First-principles data

AgIn2PSe2 [I-4m2, no. 119] (+1% biaxial strain in the (001) plane) was studied in r²SCAN, where its lowest zone-centre optic mode frequency (negative when imaginary) equals 30.63 cm-1.

TaZnGaMg [I-4m2, no. 119] (on the lattice of TaZnGaAl) was studied in GGA-PBEsol (remark: without LO-TO splitting), where its highest optical phonon frequency at Γ equals 397 cm-1.

Within rVV10, ordered In0.75Ga0.25Te0.5Se0.25S0.25 [Cm, no. 8] is found to have a lowest zone-centre optic mode frequency (negative when imaginary) of 35.95 cm-1.

Within r²SCAN, ordered Si1.5Ge0.5N2O [P1, no. 1] is found to have a calculated E_g of 4.77 eV.

Within r²SCAN, C49 zirconium disilicide is found to have an average volume per atom of 16.8 Å³ per atom. Experimentally, it has a volume of 16.71 Å³/atom (diffraction).

Pb3GeSSe3 [Cm, no. 8] was studied in RS-DDH+SOC, where its calculated E_g equals 0.61 eV.

Within optB88-vdW, PdZnF6 [R-3] is found to have an average volume per atom of 12.0 Å³ per atom. In the lab, PdZnF6 (R-3) shows a volume of 12.10 Å³/atom (diffraction).

K3OBr [P4/mbm] was studied in r²SCAN, where its average volume per atom equals 28.0 Å³ per atom.